{"formula": "CdHgSSe", "sg": "R3m", "case": "(11-20) surface, 4.3 Å film", "xc": "LDA", "theoretical band-gap energy [eV]": 1.58}
{"formula": "InGa₄P₅(112̄0) slab", "sg": "R3m", "case": "7.8 Å thick layer", "xc": "LAK", "ionization energy [eV]": 5.73}
{"formula": "WSSe", "sg": "Pm", "case": "V_Se[0] (site 2 of 4), 24-atom supercell, referenced to the pure elements", "xc": "r2SCAN+D3(BJ)-ATM", "remark": "doubtful: it includes the strain energy of another functional's geometry", "formation energy E_f [eV]": 3.20}
{"formula": "Y3Al2InN6", "sg": "P3m1", "xc": "GGA-PBE", "remark": "doubtful: it includes the strain energy of another functional's geometry", "ΔE_mix vs. P3m1 YAlN₂ and P3m1 YInN₂ [meV per atom]": 17.28}
{"formula": "Zn₅S₄Se", "sg": "I4̄", "case": "Ga_Zn (next to 4 S), 1-in-15 replacement", "xc": "GGA-PBE", "total spin magnetic moment of the cell [μ_B]": 0.923, "maximum atom-resolved spin moment [μ_B]": 0.253}
{"formula": "RbLaF₄(112̄0) slab", "sg": "R3̄m", "case": "8.3 Å thick layer", "xc": "PET-MAD-S 1.6+D3(BJ) (machine-learned potential)", "surface energy γ [J m⁻²]": 0.58}
{"formula": "B19 TiPt(001) slab", "sg": "Pmma", "case": "19.3 Å thick layer", "xc": "GGA-PBEsol", "electronic density of states near the Fermi level (within about 0.2 eV) [states/eV per atom]": 1.004}
{"formula": "CsTaTe₃", "sg": "P6₃/mmc", "case": "Rb_Cs, 1-in-6 replacement", "xc": "r²SCAN", "remark": "doubtful: the cells may differ in a second way, such as a distortion that only some of them made, so their differences needn't come from the stated change", "lattice parameter a [Å]": 8.218, "unit-cell edge length c [Å]": 6.374, "average distance from the impurity site to the 12 nearest atoms [Å]": 4.029, "lattice volume change on a per-atom basis [%]": -0.448}
{"formula": "WP", "sg": "P6̄m2", "xc": "GGA-PBEsol", "heat of formation [eV atom⁻¹]": -0.50}
{"formula": "ScInN2", "sg": "R-3m", "case": "(11-20) surface, 4.9 Å film", "xc": "GGA-PBE", "E_vac − EF [eV]": 3.97}
{"formula": "IrCoSi₂(001) slab", "sg": "P2₁", "case": "9.2 Å thick layer", "xc": "LDA", "E_vac − EF [eV]": 4.83}
{"formula": "GaAlSb₂", "sg": "R3m", "xc": "GGA-PBE", "cell volume per atom [Å³ per atom]": 30.0}
{"formula": "NiRu", "sg": "R3̄m", "xc": "GGA-PBE", "cell volume per atom [Å³ per atom]": 12.5}
{"formula": "ZrTiSi₄", "sg": "Amm2", "case": "V_Si[0] (site 2 of 4), 30-atom supercell, referenced to the pure elements", "xc": "r²SCAN", "formation energy E_f [eV]": 0.80}
{"formula": "Ta₃B₂Al", "sg": "C2/m", "xc": "LDA", "cell volume per atom [Å³ per atom]": 13.8}
{"formula": "NaCl(110) slab", "case": "10.0 Å thick layer", "xc": "HSE06@PBE", "E_vac − E_CBM [eV]": 1.74, "experiment": "NaCl (rock salt, Fm-3m): electron affinity 0.5 eV (single crystal, from lowering of Na work function at Na colloids in NaCl, photoconductivity versus photoemission threshold)"}
{"formula": "Mn4Al11", "sg": "P-1", "case": "Mo substituting for Mn (site 1 of 2), 1 in 8", "xc": "LDA", "remark": "doubtful: it includes the strain energy of another functional's geometry", "substitution energy [eV]": 0.48}
{"formula": "TiSiO₄", "sg": "P321", "case": "B_Si, 1-in-6 replacement", "xc": "MACE-MPA-0 (machine-learned potential)", "substitution energy [eV]": 3.66}
{"formula": "TiSi₂O₆", "sg": "C2", "xc": "MS2", "remark": "doubtful: it includes the strain energy of another functional's geometry", "ΔE_mix vs. P3221 SiO₂ and P3221 TiO₂ [meV per atom]": 1.856}
{"formula": "KAgGeO₃", "sg": "C2/c", "xc": "GGA-PBEsol", "heat of formation [eV atom⁻¹]": -1.31}
{"formula": "Cd₂Hg₃SeTe₄", "sg": "Imm2", "xc": "PBE+D3(BJ)", "remark": "doubtful: it includes the strain energy of another functional's geometry", "heat of formation [eV atom⁻¹]": -0.22}
{"formula": "corundum-type In₂O₃(0001) slab", "sg": "R3̄c", "case": "9.8 Å thick layer", "xc": "GGA-PBE", "E_vac − E_CBM [eV]": 5.08, "experiment": "In2O3 (Ia-3): electron affinity 4.45 eV"}
{"formula": "RuMnO4", "sg": "Cmmm", "case": "(010) surface, 9.6 Å film", "xc": "GGA-PBE", "remark": "doubtful", "maximum atom-resolved spin moment [μ_B]": 2.998}
{"formula": "HfTiO₄(010) slab", "sg": "Pc", "case": "14.8 Å thick layer", "xc": "r²SCAN", "ionization energy [eV]": 7.64}
{"formula": "α-Sn", "case": "V_Sn[0], 32-atom supercell, referenced to the pure elements", "xc": "r2SCAN+D3(BJ)-ATM", "formation energy E_f [eV]": 2.32, "experiment": "Sn (β, I41/amd): vacancy formation energy 0.51 eV"}
{"formula": "monoclinic MoTe₂", "xc": "LDA", "remark": "doubtful: it includes the strain energy of another functional's geometry", "heat of formation [eV atom⁻¹]": -0.27, "experiment": "formation enthalpy -84 kJ/mol (powder, 298.15 K, quoted from O'Hare and Hope)"}
{"formula": "BC8 Si(110) slab", "case": "7.1-Å-thick slab passivated with hydrogen", "xc": "GGA-PBE", "theoretical band-gap energy [eV]": 1.12, "experiment": "bulk Si (Ia-3): band gap 0.03 eV (far-infrared transmission)"}
{"formula": "galena (PbS)", "sg": "Fm3̄m", "case": "(001) surface plane, 9.0 Å thick layer", "xc": "GGA-PBEsol", "E_vac − E_CBM [eV]": 3.56, "experiment": "PbS (Fm-3m): electron affinity 4.6 eV (300 K)"}
{"formula": "GeScSbSe₄", "sg": "R3m", "xc": "vdW-DF-cx", "heat of formation [eV atom⁻¹]": -0.49}
{"formula": "InGaP₂", "sg": "Cm", "case": "Pᵢ[0], calculated in a cell of 36 atoms", "xc": "GGA-PBE", "remark": "doubtful: the moment doesn't fit the electron count, so bands are partly filled on this k-mesh", "total spin magnetic moment of the cell [μ_B]": 0.749, "maximum atom-resolved spin moment [μ_B]": 0.121}
{"formula": "low cristobalite (SiO₂)", "case": "(001) surface plane, 8.8 Å thick layer", "xc": "LDA", "ionization energy [eV]": 8.33, "experiment": "SiO2 (amorphous): ionisation energy 9.4 eV"}
{"formula": "YSn₃(111) slab", "sg": "Pm3̄m", "case": "13.3 Å thick layer", "xc": "optB86b-vdW", "theoretical band-gap energy [eV]": 0.00}